DFT results

Crystal; Symmetry; Case; Theory; Remark; Result; expt.
ordered K₀.₅Rb₀.₅AgSe; P4mm; -; DFT-HSE06; -; calculated band gap 1.35 eV; -
germanium disulphide (GeS₂); Fdd2; +0.8% uniaxial deformation along [010]; DFT-PBEsol; -; "strain-induced change in total energy 0.260 meV atom⁻¹; uniaxial stress (+ tensile, − compressive) 0.385 GPa"; -
ordered Sn₀.₂₅Si₀.₂₅Ge₀.₅; Pmm2; -; PET-OMat-S (machine-learned potential); -; average volume per atom 25.9 Å^3/atom; -
Cd₂MnI₆; P3̄1m; fixed Ca₂MnI₆ cell; rVV10; -; magnetization M 0.56 Bohr magnetons per atom; -
MgScHf; P3m1; -; revTPSS; -; ΔE_f 0.04 eV atom⁻¹; -
Cu₄Sb; I4/m; -; MACE-MPA-0 (machine-learned potential); -; "polycrystalline shear modulus in the Voigt-Reuss-Hill approximation 27.20 GPa; E_VRH 75.23 GPa; C11 142.9 GPa; C12 82.94 GPa; C13 92.45 GPa; C33 142.9 GPa"; -
ordered CdI₁.₅Cl₁.₅; C2; (001) biaxial strain, ε = +3%; DFT-PBEsol; -; "strain-induced change in total energy 1.446 meV atom⁻¹; mean biaxial stress (tension positive) 0.174 GPa"; -
SrCa₂SSe₂; Immm; (001) biaxial strain, ε = -2.4%; DD-RSH-CAM+SOC; -; calculated E_g^dir 4.039 eV; -
Al2C; P63/mmc; -; DFT-PBEsol; -; average volume per atom 13.1 Å^3/atom; -
Al3GaSi2O10; Pnn2; -; HSE06+BSE; -; real part of the complex refractive index at 589 nm with excitonic effects 1.714; -
ordered YTiGe₀.₅Si₀.₅; P4mm; -; AM05; -; density of states within about 0.2 eV of the Fermi energy 1.059 states/eV per atom; -
NiAgIn₄; P4/mmm; -; DFT-r2SCAN; -; average volume per atom 21.6 Å^3/atom; -
AcCuOTe; P4/nmm; (001) biaxial strain, ε = -1%; DFT-r2SCAN; -; static ε_r 16.5; -
Ba₂ScBiO₆; R3̄; -; TM; -; average volume per atom 14.8 Å^3/atom; -
MgHgZnS₃; Cm; -; DFT-r2SCAN; -; lowest optical-branch frequency at the BZ center (negative for an imaginary mode) 41.59 cm-1; -
2H-MoTe2; P63/mmc; at 1 GPa; rev-vdW-DF2; -; "lowest optical-branch frequency at the BZ center (negative for an imaginary mode) 28.20 cm-1; average κ_L at 300 K 15.93 W/(m K); lattice thermal conductivity perpendicular to the c axis at 300 K 22.06 W/(m K); c-axis lattice thermal conductivity at 300 K 3.649 W/(m K); Tr(κ_L)/3 at 300 K with zero isotopic mass variance 16.97 W/(m K)"; MoTe2 (P63/mmc) at ambient pressure: thermal conductivity 2.5 W/(m K) (single crystal, along c, 300 K, TDTR), thermal conductivity 19 W/(m K) (single crystal, in the basal plane, 300 K, beam-offset TDTR)
SrSnSe₂; R3̄m; -; DFT-r2SCAN; -; average volume per atom 29.6 Å^3/atom; -
ordered Hg₀.₇₅Zn₀.₂₅Te; R3m; -; DFT-PBEsol; -; ΔE_f -0.19 eV atom⁻¹; -
VMo₂W₃; P4/mmm; -; MACE-MPA-0 (machine-learned potential); without LO-TO splitting; maximum zone-center phonon frequency (no LO-TO splitting) 292 cm-1; -
K2NaLiZn2O4; Cm; -; DFT-PBEsol; -; average volume per atom 14.3 Å^3/atom; -
YScAl2N4; C2/m; -; RS-DDH; -; calculated band gap 1.71 eV; -
MnRuPtAl; F4̄3m; -; DFT-r2SCAN; -; bulk modulus B_0 206 GPa; -
HfSn₃Zr₄N₂; Fmmm; -; DFT-PBEsol; -; ΔE_f -0.48 eV atom⁻¹; -
Ge₆S₂SeTe₃; C2/m; -; DFT-PBEsol; -; ΔE_f -0.16 eV atom⁻¹; -